crystal & symmetry & case & measured & theory & result \\
\hline
Ag₃Zn₂F₈ & C2/m, monoclinic & (0 1 0) surface plane, 9.6 Å thick film & - & r2SCAN & workfunction 6.88 eV \\
cubic perovskite SrSnO₃ & - & - & - & rigid-ion Morse (force field) & longitudinal sound velocity vl (polycrystalline) 6.671 km/s; speed of sound (shear waves, polycrystal) 3.849 km/s; Debye temperature from elastic wave velocities 534.9 K \\
ordered NbWSe₃.₅Te₀.₅ & P1, triclinic & substitutional S impurity at the Se site (S_Se) (site 3 of 7), 1 out of 14 & - & vdW-DF-cx & density of electronic states g(E) within roughly 0.4 eV on either side of the Fermi level 0.527 states/eV per atom \\
MgMoN2 & P63/mmc & - & a = 2.911, c = 10.55 Å (298 K, diffraction) & r2SCAN & lattice constant a 2.909 Å; cell parameter along the c axis 10.53 Å \\
Ti6MoCu & I4/mmm & (100) surface, 10.7 Å film & - & EAM (force field) & surface energy σ 1.46 J m-2 \\
NaHgSe & C2/m, monoclinic & (0 1 0) surface plane, 5.4 Å thick film & - & HSE06 & surface energy σ 0.19 J m-2 \\
D022 Pd₃In & - & substitutional Re impurity at the Pd site (Re_Pd) (site 2 of 2), 1 out of 24 & - & PBEsol & density of electronic states g(E) within roughly 0.4 eV on either side of the Fermi level 0.601 states/eV per atom \\
BeZnS2 & Cm & - & - & HSE06 & calculated direct band gap 4.442 eV \\